DFT results

[GGA-PBEsol] wurtzite-derived Mg2SbN3 (Cmc21) (remark: without LO-TO splitting): highest-frequency Γ mode without LO–TO splitting = 723 cm^-1
[DFT-LDA] ζ′-Au5Sn: V/N = 18 Å3/atom [experiment: volume = 17.88 Å³/atom (diffraction)]
[GGA-PBEsol] hcp Ni (P63/mmc): density of states within about 0.2 eV of the Fermi energy = 1.980 states/eV per atom, ⟨v_F⟩ = 2.002 10⁵ m/s, spin polarization near E_F = -82.94 %, maximum atom-resolved spin moment = 0.671 μ_B [experiment: Ni (fcc, Fm-3m): ordered moment = 0.6 μB (for Ni, 0 K, neutron diffraction)]
[r²SCAN] Ag3Zn (I4/mmm): computed electronic band gap = 0.0 eV
[r2SCAN-L] NbZrCN (Pmm2): computed electronic band gap = 0.0 eV
[r²SCAN] chalcopyrite magnesium silicon phosphide: second-order elastic constant C33 = 89.99 GPa, second-order elastic constant C44 = 57.47 GPa, ν_H = 0.293, longitudinal wave speed c_L in a polycrystal = 7.580 km s⁻¹, polycrystalline shear wave velocity = 4.101 km s⁻¹, Θ_D (elastic) = 495.7 K
[evGW@r2SCAN] ScInN2 (R3m), +1.5% uniaxial strain along [0001]: computed electronic band gap = 2.3 eV
[PET-OMat-S (machine-learned potential)] NiAlP (F-43m) (remark: without LO-TO splitting): highest-frequency Γ mode without LO–TO splitting = 305 cm^-1
[HSE] Nb2VMn3 (P4/mmm): V/N = 13 Å3/atom
[rVV10] AlBiSe3 (C2/m): ΔH_f = -0.4 eV/atom
[DFT-LDA] Sn3C (P6_3mc): density of states within about 0.2 eV of the Fermi energy = 0.483 states/eV per atom
[r2SCAN+D3(BJ)] ordered Ba2.5Ca1.5Cd (P1): ΔH_f = -0.1 eV/atom
[HSE] RhPt5 (Cmmm), biaxial ε_∥ = +1.5%, (010) plane (remark: without LO-TO splitting): highest-frequency Γ mode without LO–TO splitting = 196 cm^-1
[PET-OMat-S+D3(BJ) (machine-learned potential)] Mg4NbBiN6 (Cm): ΔH_f = -0.6 eV/atom
[MACE-MPA-0 (machine-learned potential)] SrTaO3 (P4/mbm): ΔH_f = -3.0 eV/atom
[r²SCAN] CdHg2MgTe4 (I-4): ΔH_f = -0.5 eV/atom
[PET-OMat-S (machine-learned potential)] ScRhNiCu (F-43m): bulk modulus = 139 GPa
[HSE] TiWS2Te2 (P-6m2), +2% strain along [11-20], no Poisson relaxation: computed electronic band gap = 0.0 eV
[GGA-PBEsol] strontium telluride (SrTe) (P6_3/mmc), at 6 GPa: min. optical phonon freq. at Γ (imag. as negative) = 97.98 cm^-1
[DFT-LDA] WMoCuPt (Pmmm): density of states within about 0.2 eV of the Fermi energy = 0.735 states/eV per atom, ⟨v_F⟩ = 4.275 10⁵ m/s
[optB88-vdW] L12 VRh3, ε_[001] = -2.4%, uniaxial: density of states within about 0.2 eV of the Fermi energy = 0.643 states/eV per atom, ⟨v_F⟩ = 4.689 10⁵ m/s, strain-induced change in total energy = 7.670 meV per atom, uniaxial stress σ (positive in tension) = -7.344 GPa
[TM] ruthenium monoboride (RuB) (P-6m2): density of states within about 0.2 eV of the Fermi energy = 0.267 states/eV per atom, ⟨v_F⟩ = 6.738 10⁵ m/s
[SevenNet-l3i5 (machine-learned potential)] MgAu2SnTe4 (I-4): second-order elastic constant C44 = 14.76 GPa, ν_H = 0.388, longitudinal wave speed c_L in a polycrystal = 2.995 km s⁻¹, polycrystalline shear wave velocity = 1.283 km s⁻¹, Θ_D (elastic) = 133.6 K
[rev-vdW-DF2] NbZrCGe (P-6m2): V/N = 15 Å3/atom